DFT results

With DFT-PBEsol, we obtain for V₁₂Cu₃Ni [I4/mmm] a lowest zone-centre optic mode frequency (negative when imaginary) of 39.78 cm⁻¹.

Calculations on ScSiSe₃ [P3̄1m] with PET-OMAD-S+D3(BJ) (machine-learned potential) yield a shear modulus (VRH average) of 27.38 GPa, a Young's modulus E in the Hill approximation of 67.35 GPa, a C11 of 113.6 GPa, a C12 of 25.15 GPa, a C13 of 15.91 GPa and a C33 of 56.20 GPa.

With DFT-PBEsol, we obtain for Nb₂Au₄Cd₃ [P3̄m1] an incompressibility of 143 GPa.

With DFT-PBEsol, we obtain for Na2HF [P4/mmm] a calculated smallest direct gap of 4.803 eV.

In experiments on unstrained C6H6 (Pbca), the band gap is 8.0 eV (upper end of the quoted range of measured gaps). With r²SCAN+rVV10, we obtain for C₆H₆ [Pbca] (+2.25% biaxial strain in the (010) plane, other dimensions held) a calculated energy gap of 4.7 eV.

Calculations on Zr₂HfPdSi₄ [Pm] with DFT-r2SCAN yield a lattice constant a of 5.158 angstrom, a cell parameter along the b axis of 3.729 angstrom, a c lattice constant of 7.144 angstrom, a ρ of 7.005 g cm⁻³, a mean nearest-neighbour (NN) spacing of 2.537 angstrom and a conventional-cell β of 90.47 deg.

Calculations on Al2GaP2As [I4mm] (+1.5% biaxial strain in the (110) plane) with DFT-HSE06 yield a calculated energy gap of 0.0 eV.

With DFT-r2SCAN, we obtain for Co₈Ni [I4/mmm] an incompressibility of 206 GPa.

Calculations on Pt₆Te₅S [R32] with MS1 yield a ΔHf of -0.2 eV atom⁻¹.

Calculations on Ca2RuCuO6 [R3] (on the lattice of Ca2RuAgO6) with DFT-r2SCAN (remark: doubtful) yield a max. atomic spin moment ms of 1.359 Bohr magnetons.

Calculations on Ag3InGa2Se6 [I-4] with r²SCAN+D3(BJ) (remark: doubtful: it includes the strain energy of another functional's geometry) yield a ΔHf of -0.5 eV atom⁻¹.

Calculations on FeSn2TaO8 [Immm] with DFT-PBEsol (remark: not the ground state) yield an electron effective mass of 3.80 m_e.

Calculations on TaMoRu₂Ni₂Si₆ [Cm] (+2% uniaxial strain along [001]) with DFT-PBEsol yield an electronic density of states near the Fermi level (within about 0.4 eV) of 0.414 states/eV per atom, a strain energy Es of 1.800 meV/atom and a uniaxial stress (tension positive) of 1.916 GPa.

With DFT-HSE06, we obtain for KCaHgSb [P4̄3m] (remark: doubtful) an electron effective mass of 1.13 m_e.

Calculations on Ni₁₂AlP₃ [P4/mmm] (-1.6% biaxial strain in the (100) plane) with HISS yield an electronic density of states near the Fermi level (within about 0.4 eV) of 0.344 states/eV per atom, a strain energy Es of 5.856 meV/atom and an avg. in-plane stress (+ = tension) of -5.889 GPa.

With DFT (LDA), we obtain for SrPbBi₂ [P4/mmm] an electronic density of states near the Fermi level (within about 0.2 eV) of 0.580 states/eV per atom and a Fermi-surface average of vF of 6.962 10⁵ m/s.

Calculations on VMn₂Si [P4/mmm] with SevenNet-0 (machine-learned potential) yield a ΔHf of -0.4 eV atom⁻¹.

Calculations on LiSc₄Co₂ [R3̄m] with DFT-PBEsol (remark: without LO-TO splitting) yield a top zone-centre optical mode of 428 cm⁻¹.

Calculations on Au2Al2S3Te [C2] with N12-SX yield an electron effective mass of 0.32 m_e.

With DFT (LDA), we obtain for CuVO3 [Im-3] (-0.8% biaxial strain in the (111) plane) a calculated energy gap of 0.0 eV.

Calculations on Mg₆ZnGa₂ [P6̄2m] with SevenNet-l3i5 (machine-learned potential) yield a ΔHf of -0.1 eV atom⁻¹.

With DFT (LDA), we obtain for NbWRuCo₅ [Pmm2] (remark: doubtful: it includes the strain energy of another functional's geometry) a ΔHf of -0.2 eV atom⁻¹.

Calculations on Ge₆Si₅C₃ [Cm] with PET-OMAD-S (machine-learned potential) (remark: without LO-TO splitting) yield a top zone-centre optical mode of 705 cm⁻¹.

Calculations on Ni₂SnSb [P6̄m2] with DFT-HSE06 (remark: doubtful: it includes the strain energy of another functional's geometry) yield a ΔHf of -0.3 eV atom⁻¹.

Calculations on SrPtAl₂ [P2₁/m] (on the lattice of SrFeAl2) with DFT-r2SCAN yield an electronic density of states near the Fermi level (within about 0.4 eV) of 0.443 states/eV per atom, a shear modulus (VRH average) of 37.26 GPa, a Young's modulus E in the Hill approximation of 93.95 GPa, a VRH Poisson's ratio of 0.261, a polycrystalline P-wave velocity of 4.286 km s⁻¹ and a vt (polycrystal) of 2.439 km s⁻¹.

Calculations on ordered NiIr₂Ga₀.₅Al₀.₅ [P4/mmm] with r²SCAN+rVV10 (remark: doubtful) yield an incompressibility of 268 GPa.

With DFT-HSE06, we obtain for CsCdBiBr₆ [P3̄1c] an average volume per atom of 42 Å³/atom.

With DFT-r2SCAN, we obtain for Ta₄MoRuC₂N₄ [Cm] (+1.5% biaxial strain in the (001) plane) (remark: doubtful: the cells may differ in a second way, such as a distortion that only some of them made, so their differences needn't come from the stated change) a c lattice constant of 5.265 angstrom, a ρ of 11.90 g cm⁻³, a mean nearest-neighbour (NN) spacing of 2.042 angstrom, a minimum first-shell coordination distance d_min of Ru of 2.042 angstrom, a longest Ru bond length in the first coordination shell of 2.503 angstrom and an out-of-plane strain normal to (001) of -2.104 %.

With HSE06+D3(BJ), we obtain for C₄H₁₀Br₂CuN₁₀ [P1̄] (at 4 GPa) a total magnetic moment per atom of 0.0 Bohr magnetons per atom.

Calculations on PbBeZn₂S₄ [P3m1] (on the lattice of PbBeZn2Se4) with DFT (LDA) yield a hole eff. mass (directional harmonic avg.) of 0.497 m_e.

Calculations on Fe2Al2Si [P-3m1] with DFT-PBEsol yield an electronic density of states near the Fermi level (within about 0.2 eV) of 0.803 states/eV per atom, a shear modulus (VRH average) of 80.29 GPa, a Young's modulus E in the Hill approximation of 208.2 GPa, a C11 of 287.1 GPa, a C12 of 156.7 GPa and a C13 of 82.33 GPa.

With MACE-MPA-0 (machine-learned potential), we obtain for Li3NpS4 [C2/c] an incompressibility of 35 GPa.